First-principles data

Calculations on Cs3PbSb3 (Cm, #8) with r²SCAN yield an average volume per atom of 46.3 Å³ per atom.
Calculations on ScZr4TiSn4 (P4/m, #83) with r²SCAN yield a DOS near EF (about ±0.2 eV) of 0.886 states/eV per atom, a polycrystalline shear modulus in the Voigt-Reuss-Hill approximation of 60.93 GPa, an E_Hill of 153.3 GPa, an elastic tensor component C11 of 178.7 GPa, an elastic tensor component C12 of 70.42 GPa and an elastic tensor component C13 of 75.77 GPa.
Calculations on Y2O2Te (I4/mmm) (+1% biaxial strain in the (110) plane) with optB88-vdW (remark: doubtful) yield an effective mass of electrons of 1.93 m₀.
With r²SCAN, we obtain for Ta4FeP (P4/mcc, #124) ((001) in-plane biaxial strain of +1.2%) a 589 nm reflectivity of 54.48 %, an index of refraction n for 589 nm light of 4.450, an optical extinction coefficient at a wavelength of 589 nm of 3.066, an index of refraction n for 193 nm light of 2.004 and an optical extinction coefficient at a wavelength of 193 nm of 2.534.
Calculations on Pb2FeAsO6 (Fm-3m, #225) with optB88-vdW+SOC (remark: not the ground state) yield a magnetic moment of 0.50 μB/atom.
Calculations on B5P2AsSb2 (P1, #1) (ordering with P1 symmetry, 44% of pairs unlike) with r²SCAN yield a formation enthalpy of -0.02 eV/atom.
Calculations on LaAgSeSO8 (P3m1) (-2.4% biaxial strain in the (0001) plane) with HSE yield a theoretical smallest direct gap of 5.013 eV, an energy relative to the unstrained structure of 6.344 meV per atom and an average in-plane stress (tensile positive) of -2.529 GPa.
Calculations on In4Al3Sb7 (R3m, #160) ((0001) in-plane biaxial strain of +3%) with HSE yield a unit-cell parameter a of 4.649 Å, a cell parameter along the c axis of 76.30 Å, a D_calc of 4.857 g/cm3, an average nearest-neighbor distance of 2.764 Å, a minimum first-shell distance around In of 2.831 Å and a distance from In to its farthest first-shell neighbor of 2.843 Å.
With MACE-MPA-0 (machine-learned potential), we obtain for AuBe5-type UNi5 ((001) in-plane biaxial strain of +3%) a frequency of the lowest Γ-point optical mode (negative values denote imaginary frequencies) of 57.36 1/cm.
Calculations on TiMnPt2 (P4/mmm) with GGA-PBEsol yield a formation enthalpy of -0.73 eV/atom.
With r²SCAN, we obtain for Ni2AgCu5 (C2/m) (+3% uniaxial strain along [001]) an average volume per atom of 12.1 Å³ per atom.
Calculations on PdZrF6 (R-3, #148) (under 4.5 GPa pressure) with PBEsol+SOC yield a DOS near EF (about ±0.2 eV) of 1.075 states/eV per atom.
With HSE, we obtain for NaB6C (Amm2, #38) an average volume per atom of 8.0 Å³ per atom.
With GLLB-SC, we obtain for MgBe3Ge4P8 (C2, #5) ((001) in-plane biaxial strain of -1.5%) a theoretical smallest direct gap of 1.629 eV.
Calculations on Mg3HgZn4Se8 (P3m1, #156) ((0001) in-plane biaxial strain of -3%) with HSE yield an average volume per atom of 24.1 Å³ per atom.
With GGA-PBEsol, we obtain for Sr2Cu2ZnO2Se2 (I4/mmm, #139) a polycrystalline shear modulus in the Voigt-Reuss-Hill approximation of 40.36 GPa, an E_Hill of 104.1 GPa, an elastic tensor component C11 of 167.9 GPa, an elastic tensor component C12 of 72.35 GPa and an elastic tensor component C13 of 49.37 GPa.
Calculations on Ti3PtS8 (R-3m, #166) ((0001) in-plane biaxial strain of +4.5%) with HSE06+D3 yield an average volume per atom of 21.1 Å³ per atom.
With r²SCAN+rVV10, we obtain for SnHfMoS6 (P3m1, #156) (under 6 GPa pressure) a unit-cell parameter a of 3.457 Å, a cell parameter along the c axis of 16.36 Å, a D_calc of 5.741 g/cm3, an average nearest-neighbor distance of 2.480 Å, a minimum first-shell distance around Hf of 2.492 Å and a distance from Hf to its farthest first-shell neighbor of 2.494 Å.
Calculations on orthorhombic inverse perovskite Sr3SiO (shear strain of +2.25% between the [100] and [010] directions) with mBEEF yield a theoretical Eg of 0.82 eV. As measured, Sr3SiO (Pnma) has an optical gap of 0.84 eV (from a Tauc plot for a direct gap, at room temperature, by diffuse reflectance, on a pressed powder).
With GGA-PBEsol, we obtain for BaAuGa2 (Cmcm, #63) a formation enthalpy of -0.56 eV/atom.
Calculations on Mg2MoO5 (Cmcm, #63) (under 10 GPa pressure) with TASK yield a hole eff. mass (directional harmonic avg.) of 1.611 m₀.
With SOGGA11, we obtain for ZnAl2SnN4 (Pm, #6) a K0 of 172 GPa.
Calculations on NbCrMo6 (P4/mmm) with r²SCAN yield a 589 nm reflectivity of 64.44 %, an index of refraction n for 589 nm light of 4.096, an optical extinction coefficient at a wavelength of 589 nm of 4.484, an index of refraction n for 193 nm light of 0.936 and an optical extinction coefficient at a wavelength of 193 nm of 3.158.
Calculations on H4GeNBr3 (R3, #146) with DFT-LDA (remark: doubtful: it relaxed to a cell whose proportions differ from the given one's by over 8%) yield a hole eff. mass (directional harmonic avg.) of 0.076 m₀.
With r²SCAN+D3(BJ), we obtain for CH7N7O4 (Pc, #7) ((001) in-plane biaxial strain of +1.2%) a distance from H to its farthest first-shell neighbor of 1.018 Å.
Calculations on V2Al (I4/mmm, #139) with r²SCAN (remark: without LO-TO splitting) yield an ω_max(Γ) of 356 1/cm.
Calculations on MgZn6Se5Te2 (R3m, #160) with PET-OMAD-S (machine-learned potential) yield an average volume per atom of 24.5 Å³ per atom.
With PET-OMat-S (machine-learned potential), we obtain for Cd2HgBeTe4 (Cm, #8) a frequency of the lowest Γ-point optical mode (negative values denote imaginary frequencies) of 23.25 1/cm.
Calculations on Pt6Cu8SnPb (P-1) with r²SCAN+rVV10 yield a DOS near EF (about ±0.4 eV) of 0.326 states/eV per atom.
Calculations on CdTa2O6 (P42/mnm) with r²SCAN yield an average volume per atom of 12.5 Å³ per atom.
With HSE12s, we obtain for MnVSe3 (P21/m) a magnetic moment of 0.00 μB/atom.
Calculations on In3As2Sb (Immm, #71) with DFT-LDA yield an average volume per atom of 23.5 Å³ per atom.